{"formula": "In3Al2AsSb4", "sg": "R3m", "case": "(11-20) surface, 4.4 Å film", "xc": "PBEsol", "E_vac − E_VBM [eV]": 5.05}
{"formula": "Al4ZnNi (100) surface", "sg": "I422", "case": "15.1 Å film", "xc": "r2SCAN+rVV10", "density of electronic states g(E) within roughly 0.2 eV on either side of the Fermi level [states/eV per atom]": 0.341}
{"formula": "zinc-blende InSb", "case": "neutral antimony-on-indium antisite defect (Sb_In), 32-atom cell, Sb-rich", "xc": "PBEsol", "remark": "doubtful", "ΔEf [eV]": 1.23}
{"formula": "SbSI", "sg": "Pnma", "case": "neutral antimony vacancy (V_Sb), 24-atom cell", "xc": "PBE+D3(BJ)", "calculated maximum bandgap in the neighbourhood of the Fermi energy [eV]": 1.387, "calculated electronic gap between occupied and empty levels [eV]": 0.000, "measured": "undoped SbSI (paraelectric, Pnma): optical gap 1.95 eV (300 K, optical absorption edge)"}
{"formula": "ordered Ge0.25Si0.75", "sg": "P2/m", "xc": "HSE06@PBE", "calculated VBM–CBM gap [eV]": 0.77}
{"formula": "ordered In0.25Ga0.75Se", "case": "germanium incorporated on the indium sublattice (Ge_In) in a sheet, 1 in 4", "xc": "PBE", "work function Φ [eV]": 4.17}
{"formula": "wurtzite ZnSe (11-20) surface", "sg": "P63mc", "case": "4.0 Å film", "xc": "HSE06@PBE", "E_vac − E_VBM [eV]": 6.76, "measured": "ZnSe (phase not stated): ionisation energy 6.82 eV (photothreshold)"}
{"formula": "Ga3TiO6", "sg": "R3", "xc": "PBEsol", "net magnetic moment μ [μB per atom]": 0.09}
{"formula": "BiSnSbTe4", "sg": "C2/m", "case": "ultrathin sheet, 1 layer", "xc": "r2SCAN", "remark": "doubtful", "E_vac − E_VBM [eV]": 5.02}
{"formula": "SnVS4", "sg": "P2/m", "xc": "LDA", "net magnetic moment μ [μB per atom]": 0.09}
{"formula": "LaTe2 (100) surface", "sg": "Pma2", "case": "6.8 Å film", "xc": "BLYP", "remark": "doubtful: it includes the strain energy of another functional's geometry", "E_surf [J/m2]": 0.46}
{"formula": "PtSnS4", "sg": "C2/m", "case": "ultrathin sheet, 1 layer", "xc": "r2SCAN", "electron affinity [eV]": 4.95}
{"formula": "AlGaO3", "sg": "R32", "case": "neutral gallium vacancy (V_Ga), 40-atom cell", "xc": "PBE+D3", "total magnetic moment per cell [Bohr magnetons]": 3, "largest on-site spin moment [Bohr magnetons]": 0.462}
{"formula": "Au3In", "sg": "Pmmn", "case": "(100) surface, 9.4 Å film", "xc": "LDA", "density of electronic states g(E) within roughly 0.2 eV on either side of the Fermi level [states/eV per atom]": 0.401}
{"formula": "NiDySb", "sg": "F-43m", "xc": "r2SCAN", "mean atomic volume [Å^3/atom]": 21.1, "measured": "volume 20.92 Å³/atom (diffraction)"}
{"formula": "FeNi6In", "sg": "P4/mmm", "xc": "MACE-MPA-0 (machine-learned potential)", "formation energy per atom [eV atom⁻¹]": -0.06}